Computed values

TlC2O2 (C2/m, monoclinic)
functional: r2SCAN, of the electrons alone
birefringence: 0.485
index of refraction: 2.147

CsYZnTe3 (Cmcm)
functional: r²SCAN
V/N: 36.9 Å^3/atom
experiment: volume 35.46 Å³/atom (153 K, diffraction)

PdSeO3 (C2/m)
functional: HSE06
theoretical min. direct gap: 2.19 eV

Zn2SiSe4 (I-4, tetragonal)
functional: r2SCAN+rVV10
electron Fröhlich coupling constant α: 0.44
Eb of the large electron polaron: 13.3 meV
mode-averaged longitudinal polar-optical phonon energy: 31 meV
zero-frequency permittivity ε(0) used in polaron modelling: 9.4

Zr2YN3 (I4/mmm, tetragonal)
functional: r²SCAN
V/N: 12.8 Å^3/atom

epsilon-VO(PO4) (Cc)
functional: r²SCAN
magnetization M: 0.00 Bohr magnetons per atom

CoGaCrS4 (P3m1)
functional: r2SCAN+rVV10
ΔEf: -0.76 eV per atom

Ru3YSi2 (P6/mmm, hexagonal)
functional: r²SCAN
ΔEf: -0.70 eV per atom

BiInYb (P4/nmm, tetragonal)
functional: r²SCAN
magnetization M: 0.00 Bohr magnetons per atom

Li2CeBr2Cl4 (C2/m), no spin
functional: r2SCAN+rVV10
ΔEf: -2.04 eV per atom

Na2Mo2O7 (P21)
functional: r2SCAN+rVV10
V/N: 12.5 Å^3/atom

RhLiS2 (P-3m1, trigonal)
functional: r²SCAN
V/N: 15.8 Å^3/atom